cadmium zinc telluride (CdZn2Te3) (P3m1, No. 156), -1% uniaxial strain along [1-100] by DFT (LDA) => atomic volume 29.4 Å3/atom
AgAsS2 (R-3) by DFT (PBEsol) => atomic volume 20.5 Å3/atom; vs experiment: volume = 21.44 Å³/atom (diffraction)
ordered NaBr0.75Cl0.25 (Pm-3m, No. 221), at 2 GPa by rev-vdW-DF2 => atomic volume 23.4 Å3/atom
10H-silicon carbide (P3m1, No. 156), -1.2% uniaxial strain along [0001] by PET-OMat-S (machine-learned potential) => atomic volume 10.4 Å3/atom; vs experiment: unstrained SiC (P3m1): volume = 10.34 Å³/atom (diffraction)
NbN (niobium nitride) (P63mc, No. 186) by DFT (r2SCAN) => atomic volume 13.1 Å3/atom; vs experiment: NbN (Fm-3m): volume = 10.52 Å³/atom (diffraction)
ordered MgSn0.25Ge0.25Si0.5O3 (P1, No. 1), +2% biaxial strain in the (100) plane by rigid-ion Morse (force field) (remark: doubtful: it relaxed to a cell whose proportions differ from the given one's by over 8%) => atomic volume 12.8 Å3/atom
Sn3SiGe4 (P-43m) by DFT (PBEsol) => atomic volume 26.6 Å3/atom
V-Mo-Zn compound VMoZn6 (P4/mmm, No. 123), +0.8% biaxial strain in the (100) plane by DFT (PBEsol) => atomic volume 13.6 Å3/atom
indium aluminum phosphide (InAl2P3) (Cm, No. 8) by MACE-MPA-0 (machine-learned potential) => atomic volume 22.6 Å3/atom
europium chromium manganese arsenide (Eu2CrMnAs4) (Imm2, No. 44) by DFT (PBE) => atomic volume 20.8 Å3/atom
CaPI (Fmmm, No. 69) by PET-OMat-S (machine-learned potential) => atomic volume 30.8 Å3/atom
CdS (cadmium sulfide) (R3m, No. 160) by DFT (PBEsol) => atomic volume 24.8 Å3/atom; vs experiment: CdS (F-43m): volume = 24.81 Å³/atom (diffraction)
ordered Mg0.25Hg0.75S0.5Se0.5 (P3m1, No. 156) by DFT (LDA) => atomic volume 25.9 Å3/atom
eta2-CuAl, +1.6% uniaxial strain along [100] by EAM (force field) => atomic volume 13.5 Å3/atom; vs experiment: unstrained CuAl (C2/m): volume = 14.03 Å³/atom (diffraction)
Sb2OS2 (antimony oxysulfide) (P4/nmm, No. 129) by PBE+D4 => atomic volume 20.1 Å3/atom; vs experiment: Sb2OS2 (P-1): volume = 22.01 Å³/atom (diffraction)
MgCl2 (P42/mnm) by PBE+D3 => atomic volume 22.5 Å3/atom; vs experiment: MgCl2 (P-3m1): volume = 22.68 Å³/atom (diffraction)
Fe-Co-Pd compound Fe4Co3Pd (P4/mmm, No. 123) by EAM (force field) (remark: doubtful: it relaxed to a cell whose proportions differ from the given one's by over 8%) => atomic volume 11.8 Å3/atom
ordered In0.5Al0.5P (P-4m2, No. 115), -1% uniaxial strain along [001] by DFT (r2SCAN) => atomic volume 22.8 Å3/atom
ordered In0.25Sc0.75N (P-6m2, No. 187) by PBE+D3(BJ)-ATM => atomic volume 13.7 Å3/atom
wurtzite gallium nitride, at 8 GPa by PET-OMAD-S (machine-learned potential) => atomic volume 10.9 Å3/atom; vs experiment: GaN (P63mc) at ambient pressure: volume = 11.52 Å³/atom (diffraction)
SbFeO3 (R3c, No. 161), +0.5% biaxial strain in the (0001) plane by PET-OMat-S (machine-learned potential) => atomic volume 13.8 Å3/atom
hafnium niobium aluminum carbide (HfNbAlC) (P-3m1, No. 164), -1.5% uniaxial strain along [0001] by DFT (r2SCAN) => atomic volume 15.4 Å3/atom
GaAgSSe (C2, No. 5), C2 order by RPBE => atomic volume 25.7 Å3/atom
zirconium vanadium silicide (ZrVSi4) (P2, No. 3) by MACE-MPA-0 (machine-learned potential) => atomic volume 14.5 Å3/atom
Cd3SeTe2 (P-3m1, No. 164) by DFT (LDA) => atomic volume 25.0 Å3/atom
Li2TaNbO6 (Amm2), at 20 GPa by SevenNet-0 (machine-learned potential) (remark: doubtful: it relaxed to a cell whose proportions differ from the given one's by over 8%) => atomic volume 11.2 Å3/atom
In2Ga2As3Sb (P3m1) by rev-vdW-DF2 => atomic volume 27.8 Å3/atom
Sn2CSi5 (Cmm2, No. 35), at 4 GPa by DFT (r2SCAN) => atomic volume 19.6 Å3/atom
tetragonal zirconia, -1.6% uniaxial strain along [100] by PET-OMAD-S (machine-learned potential) => atomic volume 11.0 Å3/atom; vs experiment: unstrained ZrO2 (P42/nmc): volume = 11.16 Å³/atom (diffraction)
barium cobalt arsenide (BaCo2As2) (I4/mmm, No. 139) by DFT (PBEsol) => atomic volume 18.6 Å3/atom
TaMoN2 (P-3m1) by DFT (PBEsol) => atomic volume 10.2 Å3/atom
sodium silver lithium sulfide (NaAg3Li4S4) (P-43m, No. 215) by DFT (LDA) => atomic volume 17.0 Å3/atom